LaSeH in #187 by GW (G₀W₀@r2SCAN) → calculated smallest direct gap 3.666 eV
Pb$_{5}$S$_{2}$Se$_{2}$Te in #12, -2.25% [010] uniaxial strain, lateral dimensions fixed by r2SCAN meta-GGA → calculated smallest direct gap 0.507 eV
Al$_{3}$B$_{2}$Sb$_{5}$ in #119, (001)-plane biaxial strain: -4.5% by DFT-LDA (remark: doubtful: the gap is so narrow that the bands may be crossed or inverted) → calculated smallest direct gap 0.256 eV
Ba$_{4}$PI$_{5}$ in #71 by DFT-LDA → calculated smallest direct gap 1.733 eV
C$_{4}$H$_{4}$S$_{2}$ in #4 by rVV10 → calculated smallest direct gap 1.707 eV
C4H11NO2S in Pmn21 by evGW0@r2SCAN → calculated smallest direct gap 9.836 eV
C$_{4}$H$_{12}$Br$_{6}$O$_{4}$Ta$_{2}$ in #2, at 1.5 GPa by r2SCAN+D3(BJ) → calculated smallest direct gap 2.859 eV
InGaTe$_{2}$ in #23 by HSE06 hybrid DFT → calculated smallest direct gap 0.477 eV
BaCdBiF in P4/nmm, on the lattice of BaMgBiF by HSE06 hybrid DFT → calculated smallest direct gap 0.855 eV
Cs$_{2}$RbIrO$_{6}$ in #225 by rev-vdW-DF2 → calculated smallest direct gap 0.497 eV
Sr4Ti3O10 in I4/mmm by M06-2X → calculated smallest direct gap 7.099 eV
C$_{6}$Br$_{4}$S$_{4}$ in #14 by DD-r2SCANH → calculated smallest direct gap 3.098 eV
Ga$_{5}$AlP$_{2}$Sb$_{4}$ in #5, (001)-plane biaxial strain: -2.4% by B1WC → calculated smallest direct gap 1.225 eV
C$_{16}$H$_{11}$N$_{3}$ in #2 by M08-SO → calculated smallest direct gap 4.889 eV
HfTi$_{2}$GeO$_{8}$ in #65, at the lattice parameters of HfSn$_{2}$GeO$_{8}$ by MS1 → calculated smallest direct gap 2.099 eV
Ba$_{2}$ZnO$_{3}$ in #71, uniaxial [100] strain of -1% by DFT (PBEsol) → calculated smallest direct gap 0.862 eV
SrCu$_{3}$InS$_{4}$ in #40 by r2SCANh → calculated smallest direct gap 1.919 eV, median energy of optical transitions 6.082 eV
YAlCl$_{6}$ in #5, (001)-plane biaxial strain: -2% by rev-vdW-DF2 → calculated smallest direct gap 4.446 eV
LiAg$_{2}$BiCl$_{6}$ in #146 by WC → calculated smallest direct gap 2.923 eV
GeCO4 in I-4 by GW (G₀W₀@HSE06) → calculated smallest direct gap 9.147 eV, median energy of optical transitions 16.06 eV
LiAlSe2 (lithium aluminum selenide) in No. 122 by HSE06 hybrid DFT → calculated smallest direct gap 3.998 eV; vs lab value: LiAlSe2 (Pna21): band gap = 3.6 eV (powder, optical band gap)
F in #69 by HSE06+D3 → calculated smallest direct gap 6.016 eV
Na$_{4}$ZnBi$_{2}$ in #166 by HSE06 hybrid DFT → calculated smallest direct gap 0.804 eV
Mg$_{2}$Cd$_{2}$ZnTe$_{5}$ in #44 by DFT-LDA → calculated smallest direct gap 1.091 eV